Simulation summary

| Formula | Space group | System | experiment | Theory | Remark | Result |
|---|---|---|---|---|---|---|
| Sr2RuFeSe6 | C2/m, no. 12 | - | - | OFR2 | not the ground state | density of states within about 0.2 eV of the Fermi level 0.720 states/eV per atom; spin polarisation near the Fermi level -6.71 %; largest spin moment on one atom 3.168 μB |
| SnNi3S4 | P-43m | - | - | PBEsol+DMFT | - | largest lasting moment of a d shell in the paramagnet 0.290 μB; largest instantaneous moment of a d shell 1.056 μB; mass enhancement of the quasiparticles 1.794 |
| Al3BP3Sb | Amm2, no. 38 | - | - | DFT-r2SCAN | - | electron effective mass 0.36 m_e |
| Ca2PtAu | Amm2, no. 38 | - | - | DFT-PBEsol | - | density of states within about 0.2 eV of the Fermi level 0.348 states/eV per atom; mean Fermi velocity 6.788 10⁵ m/s |
| Y4AuZn | P4/mmm, no. 123 | - | - | MACE-MPA-0 (machine-learned potential) | - | volume 27 Å³/atom |
| NbCoGa | P-62m | - | - | DFT-r2SCAN | doubtful: it includes the strain energy of another functional's geometry | formation energy -0.3 eV/atom |
| Ir2As3N | P21, no. 4 | - | - | DFT-r2SCAN | - | volume 16 Å³/atom |
| TiZnAl | P63/mmc | +1% uniaxial strain along [1-100] | - | DFT (LDA) | - | volume 15 Å³/atom |
| monoclinic WO3 | P21/c | +3% shear strain between [010] and [001] | - | DFT-HSE06 | - | mean distance to the nearest neighbour 1.777 Å; shortest distance from O to its first shell of neighbours 1.760 Å; longest distance from O to its first shell of neighbours 1.971 Å |
| Ti5RuFe4 | P4/mmm, no. 123 | +0.8% uniaxial strain along [110] | - | DFT-r2SCAN | - | volume 13 Å³/atom |
| C8H6N2O2Se4 | P-1, no. 2 | +0.8% biaxial strain in the (100) plane | - | DFT (LDA) | - | hole mass (harmonic mean over directions) 0.461 m_e |
| Hf4CdC3 | P63/mmc, no. 194 | - | - | PET-OMAD-S (machine-learned potential) | - | bulk modulus 143 GPa |
| Cs2TeCl4Br2 | I4/mmm, no. 139 | - | - | PET-MAD-S 1.6 (machine-learned potential) | without LO-TO splitting | highest zone-center phonon 265 cm-1 |
| mercuric iodide | R-3m, no. 166 | - | HgI2 (α, tetragonal): band gap = 2.13 eV (direct) | evGW@r²SCAN | - | calculated band gap 2.3 eV |
| ordered GaAs0.375Sb0.625 | R3m, no. 160 | - | - | DFT-r2SCAN | - | density 5.435 g/cm³; mean distance to the nearest neighbour 2.546 Å; lattice constant a 4.222 Å; lattice constant c 82.62 Å; mean distance from the Ga site to its 4 nearest neighbours 2.585 Å |
| Zr3CrN4 | R-3m, no. 166 | - | - | SevenNet-0 (machine-learned potential) | - | lowest optical phonon at the zone centre (negative if imaginary) 87.16 cm⁻¹ |
| Ti3GaN2 | P63/mmc, no. 194 | - | - | DFT-PBEsol | - | formation energy -1.5 eV/atom |
| ordered Mg0.4Hg0.2Zn0.4S | I-4m2, no. 119 | - | - | DFT-r2SCAN | - | volume 22 Å³/atom |
| GeSi4C7 | Amm2, no. 38 | - | - | rev-vdW-DF2 | - | density of states within about 0.4 eV of the Fermi level 0.240 states/eV per atom |
| beta-Y2NCl3 | C2/m | -1.2% uniaxial strain along [010] | unstrained Y2NCl3 (C2/m): volume = 21.86 Å³/atom (diffraction) | DFT-PBEsol | - | volume 22 Å³/atom |
| GeSnC | Ima2, no. 46 | at 9 GPa | - | DFT-r2SCAN | - | volume 16 Å³/atom |
| Cu7In | Fm-3m, no. 225 | - | - | DFT-PBEsol | - | volume 13 Å³/atom |
| Ba4AsS3 | Pm-3m | +3.6% biaxial strain in the (111) plane | - | DFT (LDA) | - | density of states within about 0.2 eV of the Fermi level 0.567 states/eV per atom |
| Sr2FePbO6 | I4/m, no. 87 | - | - | DFT-r2SCAN | not the ground state | magnetic moment 0.4 μB/atom |
| wolframite-type indium tantalate | - | +0.75% shear strain between [100] and [010] | - | DFT-PBEsol | - | calculated band gap 3.6 eV |
| Pb2Si5C | P3m1 | on the lattice of Sn2Si5C | - | DFT-PBEsol | - | density of states within about 0.2 eV of the Fermi level 0.308 states/eV per atom |
| Ba2IrAu | R3m, no. 160 | +2.4% biaxial strain in the (0001) plane | - | M06-SX | doubtful: the average over energy may be far from the value at the Fermi level itself, and can even change the other way | density of states within about 0.2 eV of the Fermi level 0.379 states/eV per atom |
| ordered Ta0.5Nb0.5Au4Ag | P4/mmm, no. 123 | +1.5% uniaxial strain along [001] | - | DFT-PBEsol | doubtful | energy relative to the unstrained cell 0.499 meV/atom |
| MnFeGe | Pmmn | at 2 GPa | - | DFT-PBEsol | - | density of states within about 0.2 eV of the Fermi level 0.600 states/eV per atom; spin polarisation near the Fermi level -41.25 %; largest spin moment on one atom 2.674 μB |
| Ruddlesden-Popper Ba2SnO4 | I4/mmm | +4.5% shear strain between [110] and [001] | - | DFT-HSE06 | - | calculated band gap 4.4 eV |
| SrAuNi4 | P-6m2, no. 187 | - | - | DFT (LDA) | - | density of states within about 0.2 eV of the Fermi level 1.181 states/eV per atom; spin polarisation near the Fermi level -38.12 %; largest spin moment on one atom 0.419 μB |
| Mg2InSbO6 | R3, no. 146 | - | - | optPBE-vdW | - | lowest optical phonon at the zone centre (negative if imaginary) 158.1 cm⁻¹ |